At the GGA-PBEsol level, intermetallic GdSn2 (Cmcm) shows a near-Fermi-level density of states (DOS, window half-width ≈ 0.2 eV) of 0.530 states/eV per atom, a spin polarization near EF of -16.65 % and a maximum local spin moment of 6.819 Bohr magnetons.
At the HSE06 hybrid DFT level, Lu_Ag in monoclinic Ag2CO3 (8.33% Lu doping) shows a calculated largest eigenvalue gap in the neighborhood of the Fermi level of 1.391 eV and a calculated gap between the highest occupied and lowest unoccupied levels of 1.391 eV. Experimentally, Ag2CO3 (P21/m) has an optical gap of 2.36 eV (from a Tauc plot for an indirect gap, at an unstated temperature, by diffuse reflectance, on a powder).
At the r2SCAN meta-GGA level, neutral O_i in scandium indium gallium nitride (ScIn2Ga2N5) (R3m) (30-atom cell, chemical potentials of the pure elements) shows a ΔEf of 0.2 eV.
According to N12, a neutral Se interstitial in MgZn7S4Se4 (P1) (32-atom cell, from the pure elements) (remark: doubtful: it includes the strain energy of another functional's geometry) has a ΔEf of 1.8 eV.
At the MACE-MPA-0 (machine-learned potential) level, rubidium chromium vanadium chloride (RbCrVCl6) (P312) shows a ΔEf of -1.5 eV atom⁻¹.
According to vdW-DF2, intermetallic TaNbWMo3 (P2_1/m) (remark: doubtful: it includes the strain energy of another functional's geometry) has a ΔEf of 0.0 eV atom⁻¹.
At the GGA-PBEsol level, Cu substituting for Cr (13-fold site) in Cr3Ru (P4/mmm) (1 in 24) shows a length of lattice vector a of 2.840 Å, a c of 5.847 Å, an average distance from the dopant site to its 13 nearest neighbors of 2.622 Å and a ΔV_atom/V_atom of -0.198 %.
According to PET-OMAD-S (machine-learned potential), Hf3ZrSe4H8 (R3m) has a G_VRH of 94.80 GPa, a modulus of elasticity (Hill average) of 228.7 GPa, a C11 of 273.5 GPa, a C12 of 66.05 GPa, a C13 of 52.62 GPa and a C33 of 278.7 GPa.